{"formula": "NbMo₂Se₄Te₂", "case": "freestanding sheet", "xc": "DFT (r2SCAN)", "lattice parameter along the a axis [angstrom]": 3.359, "unit-cell parameter b [angstrom]": 17.96, "out-of-plane distance between the outermost atoms [angstrom]": 3.849}
{"formula": "Sc₁₀In₃Te₃", "sg": "P-62m, no. 189", "case": "Ga_In, 1 in 6", "xc": "DFT (r2SCAN)", "lattice parameter along the a axis [angstrom]": 8.405, "lattice constant c [angstrom]": 5.994, "average nearest-neighbor distance at the 11-coordinate dopant site [angstrom]": 3.072, "change in average atomic volume [%]": -1.069}
{"formula": "Ca8PN4", "sg": "F-43m", "xc": "DFT (r2SCAN)", "lattice parameter along the a axis [angstrom]": 10.55}
{"formula": "MgZr₃O", "sg": "Pm-3m, no. 221", "xc": "DFT (r2SCAN)", "lattice parameter along the a axis [angstrom]": 4.505}
{"formula": "Mg₂AgAlS₄", "sg": "I-42m, no. 121", "case": "Zn_Mg, 1 in 10", "xc": "DFT (r2SCAN)", "lattice parameter along the a axis [angstrom]": 5.702, "lattice constant c [angstrom]": 10.73, "average nearest-neighbor distance at the 4-coordinate dopant site [angstrom]": 2.356, "change in average atomic volume [%]": -0.746}
{"formula": "β-FeSO₄", "xc": "DFT (r2SCAN)", "lattice parameter along the a axis [angstrom]": 8.713, "unit-cell parameter b [angstrom]": 6.780, "lattice constant c [angstrom]": 4.798, "experimental value": "a = 8.704, b = 6.801, c = 4.787 Å (293 K, diffraction, on the paper's own axes)"}
{"formula": "YWN₂", "sg": "Pnma, no. 62", "case": "C_N (next to 3 W and 3 Y), 1 in 16", "xc": "DFT (r2SCAN)", "lattice parameter along the a axis [angstrom]": 5.695, "unit-cell parameter b [angstrom]": 3.209, "lattice constant c [angstrom]": 10.54, "average nearest-neighbor distance at the 6-coordinate dopant site [angstrom]": 2.310, "change in average atomic volume [%]": 0.530}
{"formula": "Na₂SrSnI₆", "sg": "R3, no. 146", "case": "Te_I (site 1 of 2), 1 in 18", "xc": "hybrid DFT (HSE06)", "lattice parameter along the a axis [angstrom]": 8.125, "lattice constant c [angstrom]": 21.97, "average nearest-neighbor distance at the 4-coordinate dopant site [angstrom]": 3.144, "change in average atomic volume [%]": -0.728}
{"formula": "CaMg8Pd4", "sg": "C2/m", "case": "Ti substituting for Ca, 1 in 4", "xc": "DFT-PBEsol", "lattice parameter along the a axis [angstrom]": 10.87, "unit-cell parameter b [angstrom]": 9.300, "lattice constant c [angstrom]": 5.620, "average nearest-neighbor distance at the 20-coordinate dopant site [angstrom]": 3.406, "change in average atomic volume [%]": -1.169}
{"formula": "MgY₂MnB", "sg": "P4/mmm, no. 123", "xc": "DFT (r2SCAN)", "lattice parameter along the a axis [angstrom]": 5.198, "lattice constant c [angstrom]": 4.083, "mass density [g/cm³]": 4.032, "⟨dNN⟩ [angstrom]": 2.517, "average distance from Mn to its 2 nearest neighbors [angstrom]": 2.042}
{"formula": "As₂O₃", "sg": "C2, no. 5", "xc": "r2SCAN+D3(BJ)", "lattice parameter along the a axis [angstrom]": 8.423, "unit-cell parameter b [angstrom]": 4.480, "lattice constant c [angstrom]": 5.225}
{"formula": "Gd12AsO17", "sg": "P31m", "xc": "DFT-PBEsol", "lattice parameter along the a axis [angstrom]": 6.549, "lattice constant c [angstrom]": 11.89}
{"formula": "Rb₂PdH₆", "sg": "Fm-3m, no. 225", "case": "Sr_Rb, 1 in 8", "xc": "DFT (r2SCAN)", "lattice parameter along the a axis [angstrom]": 8.353, "average nearest-neighbor distance at the 12-coordinate dopant site [angstrom]": 2.780, "change in average atomic volume [%]": -5.957}
{"formula": "CoAl₇", "sg": "P2/m, no. 10", "case": "Cu_Al (site 2 of 5), 1 in 28", "xc": "DFT (r2SCAN)", "lattice parameter along the a axis [angstrom]": 4.672, "unit-cell parameter b [angstrom]": 2.813, "lattice constant c [angstrom]": 8.962, "average nearest-neighbor distance at the 12-coordinate dopant site [angstrom]": 2.772, "change in average atomic volume [%]": -1.017}
{"formula": "L12 TiPt3", "sg": "Pm-3m", "case": "Au substituting for Pt, 1 in 24", "xc": "DFT (r2SCAN)", "lattice parameter along the a axis [angstrom]": 3.927, "average nearest-neighbor distance at the 12-coordinate dopant site [angstrom]": 2.802, "change in average atomic volume [%]": 0.481}
{"formula": "rutile (TiO₂)", "case": "Se_O, 1 in 32", "xc": "DFT (r2SCAN)", "lattice parameter along the a axis [angstrom]": 4.667, "lattice constant c [angstrom]": 2.979, "average nearest-neighbor distance at the 3-coordinate dopant site [angstrom]": 2.421, "change in average atomic volume [%]": 3.861}
{"formula": "TiMoS₂Te₂", "sg": "P-6m2, no. 187", "case": "In_Mo, 1 in 4", "xc": "rev-vdW-DF2", "lattice parameter along the a axis [angstrom]": 3.406, "lattice constant c [angstrom]": 13.39, "average nearest-neighbor distance at the 6-coordinate dopant site [angstrom]": 2.976, "change in average atomic volume [%]": 4.127}
{"formula": "Pd2Ni2AsP", "sg": "P4mm", "xc": "DFT-PBEsol", "lattice parameter along the a axis [angstrom]": 3.611, "lattice constant c [angstrom]": 6.053, "mass density [g/cm³]": 9.177, "⟨dNN⟩ [angstrom]": 2.305, "nearest-neighbor distance averaged over Pd atoms [angstrom]": 2.360}
{"formula": "In₄PAs₂Sb", "sg": "P-4m2, no. 115", "xc": "DFT (r2SCAN)", "lattice parameter along the a axis [angstrom]": 4.368, "lattice constant c [angstrom]": 12.30}
{"formula": "NbPt₉Ga₂", "sg": "P4/mmm, no. 123", "case": "Cd_Ga, 1 in 4", "xc": "DFT (r2SCAN)", "lattice parameter along the a axis [angstrom]": 3.959, "lattice constant c [angstrom]": 11.78, "average nearest-neighbor distance at the 12-coordinate dopant site [angstrom]": 2.825, "change in average atomic volume [%]": 1.124}
{"formula": "Sc₂InAl₃N₆", "sg": "Pmm2, no. 25", "case": "Hg_Al (site 3 of 3), 1 in 12", "xc": "hybrid DFT (HSE06)", "lattice parameter along the a axis [angstrom]": 3.037, "unit-cell parameter b [angstrom]": 4.511, "lattice constant c [angstrom]": 9.084, "average nearest-neighbor distance at the 6-coordinate dopant site [angstrom]": 2.301, "change in average atomic volume [%]": 3.562}
{"formula": "KLi₂LuSb₂", "sg": "P-3m1, no. 164", "xc": "DFT (r2SCAN)", "lattice parameter along the a axis [angstrom]": 4.633, "lattice constant c [angstrom]": 8.630}
{"formula": "HgZn₅S₃Se₃", "sg": "Pm, no. 6", "xc": "DFT (r2SCAN)", "lattice parameter along the a axis [angstrom]": 6.896, "unit-cell parameter b [angstrom]": 3.962, "lattice constant c [angstrom]": 9.704}
{"formula": "WRh₃", "sg": "P6₃/mmc, no. 194", "case": "Ca_Rh, 1 in 18", "xc": "DFT (r2SCAN)", "lattice parameter along the a axis [angstrom]": 5.523, "lattice constant c [angstrom]": 4.386, "average nearest-neighbor distance at the 12-coordinate dopant site [angstrom]": 2.810, "change in average atomic volume [%]": 2.835}